DFT results

InSbO2 (P63/mmc)
functional: SCAN
density of states within about 0.2 eV of the Fermi level: 0.144 states/eV per atom

HgMn2Mg3Se6 (P3m1), on the lattice of Mg3Mn2HgS6
functional: DFT (PBEsol)
remark: without LO-TO splitting
top optical phonon: 349 cm-1

GaPt2Mg (I4/mmm)
functional: DFT (PBEsol)
resistivity times mean free path, ρλ (mean over directions): 12.12 10⁻¹⁶ Ω m²
resistivity times mean free path, ρλ (in the basal plane): 20.42 10⁻¹⁶ Ω m²
resistivity times mean free path, ρλ (along c): 6.685 10⁻¹⁶ Ω m²
Poisson's ratio (Hill average): 0.341
longitudinal speed of sound in a polycrystal: 4.319 km/s
transverse speed of sound in a polycrystal: 2.123 km/s

Ga2S2Te (I41md)
functional: MS0
volume: 26 Å³/atom

Zr2V2SnGe (Imma)
functional: hybrid DFT (HSE06)
energy of formation: -0.6 eV/atom

AlAgKF6 (C2)
functional: DFT (PBEsol)
elastic Debye temperature: 262.9 K

BeInAlTe4 (I-4)
functional: rVV10
remark: doubtful: it includes the strain energy of another functional's geometry
energy of formation: -0.3 eV/atom

NiC2N2SeS (Cm)
functional: N12-SX
net moment: 0.3 μB/atom

VZrTa3N5 (P3m1)
functional: DFT (r2SCAN)
resistivity from phonons at 300 K (in the basal plane): 21.89 μΩ cm
resistivity from phonons at 300 K (along c): 125.8 μΩ cm
electron-phonon coupling constant λ: 0.294
electrons' mean free path at 300 K: 13.61 nm

TaN (P-62m)
functional: SOGGA
volume: 11 Å³/atom
measured: volume 11.34 Å³/atom (diffraction)

K2TeO4 (I4/mmm)
functional: mBEEF
mean electron mass: 0.68 m_e

Al3InN4 (Amm2)
functional: PBEsol on HSE06 bands + SOC
electron mobility at 300 K (mean over directions): 1056 cm²/(V s)
hole mobility at 300 K (mean over directions): 77.77 cm²/(V s)